## LaLuO3 (P21/m, #11)
r²SCAN results
atomic volume: 14.5 Å³ per atom

## Mg3CdZn4Se8 (P3m1, #156)
PBE results
atomic volume: 25.6 Å³ per atom

## HfGeTe4 (Cmc21)
rev-vdW-DF2 results
atomic volume: 30.1 Å³ per atom
experiment: volume = 29.03 Å³/atom (290 K, diffraction)

## Pb2SSe (P4/nmm, #129)
PBEsol results
atomic volume: 27.1 Å³ per atom

## LuF3 (P-3m1, #164)
PET-OMat-S (machine-learned potential) results
atomic volume: 13.8 Å³ per atom

## FeCu5PtNi (Amm2, #38)
EAM (force field) results
atomic volume: 11.7 Å³ per atom

## orthorhombic PtGe
PBE results
atomic volume: 16.8 Å³ per atom
experiment: volume = 16.08 Å³/atom (diffraction)

## GaAl4As3Sb2 (R3m, #160)
PBEsol results
atomic volume: 25.4 Å³ per atom

## SrHCl (P4/nmm)
PBEsol+D3 results
atomic volume: 18.3 Å³ per atom
experiment: volume = 19.55 Å³/atom (diffraction)

## CaPbHf2O6 (Pmm2, #25)
SevenNet-0+D3(BJ) (machine-learned potential) results
atomic volume: 14.0 Å³ per atom

## CdZn (Pm-3m)
PBEsol results
atomic volume: 17.9 Å³ per atom

## HfNF (F-43m, #216)
r²SCAN results
atomic volume: 11.3 Å³ per atom

## HfO2 (P42/nmc, #137)
PET-OMAD-S (machine-learned potential) results
atomic volume: 10.9 Å³ per atom
experiment: HfO2 (P21/c): volume = 11.53 Å³/atom (diffraction)

## Ba2CuO3 (Immm, #71)
PBEsol results
atomic volume: 16.7 Å³ per atom

## YSc2InN4 (I-4m2, #119)
PBEsol results
atomic volume: 12.4 Å³ per atom

## Nb3V3As2 (R32, #155)
r²SCAN results
atomic volume: 15.0 Å³ per atom